Crystal; Symmetry; System; Method; Average volume per atom [A^3/atom]; expt.
fluorite-type SnO2; Fm-3m; -; PBE; 11.7; SnO2 (P42/mnm): volume = 11.91 Å³/atom (diffraction)
HfNb2VO8; Cmmm, No. 65; +0.8% uniaxial strain parallel to [001]; SevenNet-l3i5 (machine-learned potential); 12.2; -
alpha-quartz SiO2; P3221; +0.8% biaxial strain in the (0001) plane; PBE; 13.6; unstrained SiO2 (P3221): volume = 12.56 Å³/atom (diffraction)
TiMoTe4; Pmn21, No. 31; -; rev-vdW-DF2; 26.3; -
tantalum(V) oxide; Cmmm, No. 65; Cmmm symmetry prior to relaxation; PBE; 14.1; Ta2O5 (Pmmm): volume = 12.73 Å³/atom (diffraction)
L12 Au3Ni; Pm-3m, No. 221; at 6 GPa; PBEsol; 15.2; -
Ga3PSb2; I-4m2, No. 119; -; r²SCAN+D3(BJ)-ATM; 25.4; -
In3GaN4; P3m1, No. 156; +0.5% biaxial strain parallel to (0001); PET-OMat-S (machine-learned potential); 15.1; -